First-principles data

We ran DFT-PBEsol on β-Co and found that its density is 9.398 g/cm³, its mean distance to the nearest neighbour is 2.451 Å, its lattice constant a is 3.466 Å and its mean distance from the Co site to its 12 nearest neighbours is 2.451 Å. As measured, it has a density of 8.8 g/cm³ (fcc, 298 K) and a = 3.537 Å. When Fe2IrPd (P4/mmm) is calculated with DFT (LDA) (remark: not the ground state), the net moment is 1.5 μB/atom. We ran DFT-PBEsol on α-Si3N4 ((10-10)-plane biaxial strain: -1%) and found that its lattice constant c is 5.577 Å, its density is 3.205 g/cm³, its mean distance to the nearest neighbour is 1.724 Å, its shortest distance from Si to its first shell of neighbours is 1.715 Å, its longest distance from Si to its first shell of neighbours is 1.746 Å and its strain normal to the (10-10) plane is 0.675 %. When unstrained Si3N4 (α hexagonal, P31c) is measured, the density is 3.18 g/cm³ (theoretical density). When unstrained Si3N4 (α, P31c) is measured, c = 5.617 Å (X-ray diffraction). When ScGe2SbTe5 (P3m1) (at 0.5 GPa) is calculated with DFT-HSE06 (remark: doubtful: the step to a band edge, which was taken from another method's bands, may not hold here), the computed smallest direct gap is 0.601 eV. We ran DFT-PBEsol on CaPtCdSn (Amm2) and found that its volume is 22 Å³/atom. When ordered GaSb0.25As0.75 (P-43m) (at the lattice parameters of In4SbAs3) is calculated with GFN1-xTB (tight binding), the longitudinal speed of sound in a polycrystal is 3.394 km/s, the transverse speed of sound in a polycrystal is 2.097 km/s and the elastic Debye temperature is 222.2 K. When Sr4RhTaO8 (C2/m) (+6.75% shear strain between [100] and [010]) is calculated with DFT-PBEsol, the mean distance to the nearest neighbour is 2.112 Å, the shortest distance from Ta to its first shell of neighbours is 1.939 Å and the longest distance from Ta to its first shell of neighbours is 1.993 Å. When TaWMo2N4 (Pmm2) is calculated with PET-MAD-S 1.6 (machine-learned potential) (remark: without LO-TO splitting), the top optical phonon is 591 cm-1. We ran PBE0@PBE on Al4P2AsSb (Pmm2) ([001] axis strained uniaxially by +1.5%) and found that its computed smallest direct gap is 1.972 eV. When Cs3KAg2Sb2 (Pm) is calculated with mBJ (remark: doubtful), the hole mass (harmonic mean over directions) is 2.455 m_e. When ordered Hf0.6Ti0.4N (R-3m) ((0001)-plane biaxial strain: -2.25%) is calculated with DFT-PBEsol, the density of states within about 0.2 eV of the Fermi level is 0.331 states/eV per atom, the energy relative to the unstrained cell is 17.93 meV/atom and the mean in-plane stress, positive in tension is -12.18 GPa. We ran PBE+U on RbHg3CoF9 (P-6c2) and found that its energy of formation is -2.0 eV/atom. We ran HSE06@PBE on an atomically thin sheet of BN and found that its computed smallest direct gap is 6.129 eV. When Sr2ZrPbO6 (Fm-3m) is calculated with MACE-MPA-0 (machine-learned potential) (remark: without LO-TO splitting), the top optical phonon is 764 cm-1. When Pb4SSe2Te (C2/m) ([010] axis strained uniaxially by +2%) is calculated with DFT-PBEsol, the lattice constant a is 14.26 Å, the lattice constant b is 4.426 Å, the lattice constant c is 7.463 Å, the density is 8.190 g/cm³, the mean distance to the nearest neighbour is 3.038 Å and the shortest distance from Se to its first shell of neighbours is 3.059 Å. We ran DFT-r2SCAN on BaAl2TiO6 (P4/mmm) and found that its volume is 10 Å³/atom.